Computed values

crystal & space group & case & theory & remark & result & measured \\
\hline
CS2 & Pbcn & at 1.5 GPa & rVV10 & - & average volume per atom 22.4 Å³/atom & - \\
SrCu2O2 & I4_1/amd & (110) in-plane biaxial strain of +1% & DFT-PBEsol & doubtful & average in-plane stress (tensile positive) 1.481 GPa & - \\
Cs4Cu2PSb & Amm2 & - & DFT-r2SCAN & - & θD^el 116.7 K & - \\
SrPdBr6 & R-3 & -1% strain applied along the [1-100] axis & DD-r²SCANH & - & theoretical minimum direct energy gap 2.126 eV & - \\
CdO & Fm-3m & (110) in-plane biaxial strain of -1% & DFT (LDA) & - & near-Fermi-level density of states (DOS, window half-width ≈ 0.2 eV) 0.222 states/eV per atom; Fermi velocity averaged over the Fermi surface 2.306 10⁵ m/s & - \\
Cs2AgCuBr6 & I4/mmm & +3% biaxial strain in the (001) plane, other dimensions held & PET-MAD-S 1.6+D3(BJ) (machine-learned potential) & - & strain energy per atom 9.250 meV/atom; average in-plane stress (tensile positive) 1.391 GPa & - \\
Cs2HfClBr5 & I4mm & - & DFT-PBEsol & - & elastic stiffness c33 17.33 GPa; elastic stiffness c44 7.51 GPa; νH 0.265; polycrystalline longitudinal sound velocity 2.021 km/s; speed of sound (shear waves, polycrystal) 1.144 km/s; θD^el 116.5 K & - \\
In3AlSbP2As & Ima2 & +1% biaxial strain in the (001) plane & DFT-r2SCAN & - & theoretical minimum direct energy gap 0.418 eV & - \\
ilmenite CdTiO3 & R-3 & - & DFT-r2SCAN & - & density 5.805 g/cm³; average nearest-neighbor distance ⟨dNN⟩ 1.958 Å; a 5.260 Å; lattice constant c 14.92 Å; shortest Cd nearest-neighbor distance 2.230 Å & density = 5.8 g/cm³ (ilmenite), a = 5.234, c = 14.822 Å (ilmenite, powder) \\
Cs4IrS4 & C2/m & +1.5% strain applied along the [100] axis & revPBE0 & not the ground state & magnetic moment 0.33 μB per atom & - \\
Zr3Ga4 & Immm & +0.5% biaxial strain in the (001) plane & MACE-MPA-0 (machine-learned potential) & - & average volume per atom 19.0 Å³/atom & - \\
CsHBr2 & I4/mcm & - & WC & doubtful & reciprocal of the direction-averaged inverse hole effective mass 1.105 mₑ & - \\
TlCrO2Cl2 & Pmm2 & AFM, alternating (001) planes & r²SCAN+rVV10 & - & magnetic moment 0.00 μB per atom & - \\
Rb2SnH5F & I4mm & - & SOGGA11-X & - & theoretical energy band gap 4.45 eV & - \\
ordered In0.5Ga0.5Te & I4/mcm & - & PBEsol0 & doubtful: it includes the strain energy of another functional's geometry & relative total energy (I222 phase taken as zero) -45.69 meV/atom & - \\
Y2SSe2 & C2/m & - & TASK & - & theoretical minimum direct energy gap 2.971 eV & - \\
CoPt2 & I4/mmm & (001) in-plane biaxial strain of -1% & DFT-PBEsol & - & average volume per atom 13.5 Å³/atom & - \\
ZnS & P3m1 & - & Stillinger-Weber (force field) & - & average volume per atom 19.7 Å³/atom & ZnS (4-layer polytype, P63mc): volume = 19.81 Å³/atom (diffraction) \\
orthorhombic Sb2Se3 & - & [001], [010] shear strain component = +1.5% & DD-RSH-CAM & - & theoretical minimum direct energy gap 1.367 eV & unstrained Sb2Se3 (orthorhombic, Pnma): smallest direct gap = 1.17 eV (298 K) \\
Sc2TaFe & Imm2 & - & DFT-PBEsol & without LO-TO splitting & highest Γ-point phonon frequency 262 cm-1 & - \\
BaBi2O4 & R-3m & - & MACE-MPA-0+D3(BJ) (machine-learned potential) & - & bulk modulus B 58 GPa & - \\
Sc5Ag4Zn & P4/mmm & -4.5% uniaxial strain along [110] & DFT-PBEsol & - & average volume per atom 18.8 Å³/atom & - \\
CoNi2Ga & P4/mmm & - & DFT (LDA) & without LO-TO splitting & highest Γ-point phonon frequency 296 cm-1 & - \\
Ba2HfZrF12 & C222 & (100) in-plane biaxial strain of +1% & CHGNet 0.3.0 (machine-learned potential) & - & strain energy per atom 1.446 meV/atom; average in-plane stress (tensile positive) 1.466 GPa & - \\
Fe2Cu4SeS3 & Cm & - & DFT-r2SCAN & - & formation energy from the elements -0.13 eV per atom & - \\
NaHCl2 & Pnnm & - & SCAN & - & theoretical energy band gap 6.25 eV & - \\
AgCu2GaTe4 & Pmm2 & - & DFT-r2SCAN & - & average volume per atom 27.5 Å³/atom & - \\
CdBi2 & P-3m1 & - & DFT-PBEsol & - & average volume per atom 30.0 Å³/atom & - \\
KAuCdS2 & P2/c & on the lattice of KAuCdSe2 & N12-SX & - & theoretical energy band gap 2.90 eV & - \\
CdZnSSe & R3m & [1-100], [0001] shear strain component = +3.38% & DFT-HSE06 & - & theoretical minimum direct energy gap 1.793 eV & Cd0.5Zn0.5S0.5Se0.5 (wurtzite, P63mc): band gap = 2.43 eV (film, 300 K, optical transmission) \\
LiN3 & R-3m & - & DFT-HSE06 & - & theoretical energy band gap 4.88 eV & - \\
MgGa2SiO6 & P-6m2 & - & rev-vdW-DF2 & - & formation energy from the elements -2.18 eV per atom & - \\